The neutral V_Li defect in Li-Mg-Pt compound LiMg2Pt [Fm-3m] (32-atom cell) was studied in r²SCAN, where its mean outward shift of the defect site's first shell of neighbours equals -0.101 Å and its largest shift of a host atom equals 0.101 Å.
Within AM05, the (11-20) surface plane of Ca-Mg compound CaMg [R-3m] (11.1 Å film) is found to have a surface energy of 0.69 J/m2.
Within HSE06, a two-dimensional crystal of alpha-gallium germanium telluride (2 layers) is found to have a theoretical band gap of 1.15 eV.
A two-dimensional crystal of GeGa2Te4 was studied in PBEsol (remark: doubtful), where its work function equals 4.88 eV.
Within r²SCAN, MgCdSi2As4 [I-4] is found to have a highest zone-centre vibration of the computed cell of 389.6 cm⁻¹ and an energy of mixing from MgSiAs2 and CdSiAs2 in the I-42d structure of -1.576 meV/atom.
Within AM05, Au substituting for Co in Co2Ag [P-3m1] (5.56% Au) is found to have a density of states within about 0.4 eV of the Fermi level of 0.922 states/eV per atom, a spin polarisation near the Fermi level of -64.02 %, a net spin moment of the cell of 29.07 μB and a largest spin moment on one atom of 1.745 μB.
Within revPBE+D3(BJ), the (001) surface plane of GeSiO4 [P21] (21.1 Å film) is found to have an ionization energy of 7.95 eV.
Within PET-OMat-S (machine-learned potential), the neutral V_N defect (next to 6 Zr) in Hf2Zr2CN3 [R-3m] (32-atom cell, from the pure elements) is found to have a formation energy of 3.42 eV.
Within PBE, the Si_As defect (next to 3 Hf and 6 Ru) in Hf3Ru3As2P [P3] (1 in 6) (remark: doubtful: it includes the strain energy of another functional's geometry) is found to have a substitution energy of -0.89 eV.
Within RPBE, the (11-20) surface plane of InBP2 [R3m] (7.4 Å film) is found to have an ionization energy of 4.90 eV.
Within PBEsol, the (11-20) surface plane of InGaAsSb [P3m1] (8.6 Å film) is found to have a theoretical smallest direct gap of 1.011 eV.
The (110) surface of chalcopyrite AgAlS2 [I-42d] (8.0 Å film) was studied in HSE06, where its theoretical smallest direct gap equals 3.307 eV. As measured, bulk AgAlS2 (I-42d) has a band gap of 3.13 eV (single crystal, room-temperature gap).
A two-dimensional crystal of MnP2SnSe6 was studied in HSE06, where its electron affinity equals 3.83 eV.
The (010) surface of Ge5Si [Imm2] (12.1 Å film, hydrogen-capped) was studied in PBE, where its electron affinity equals 3.78 eV.
The neutral V_Zn defect (site 4 of 6) in Zn6S5Se [P3m1] (36-atom cell) was studied in PBE+D3(BJ) (remark: doubtful: the moment doesn't fit the electron count, so bands are partly filled on this k-mesh), where its net spin moment of the cell equals 1.284 μB and its largest spin moment on one atom equals 0.235 μB.
The (0001) surface plane of In2S3 (diindium trisulfide) [R-3c] (8.9 Å film) was studied in PBEsol, where its ionization energy equals 6.85 eV.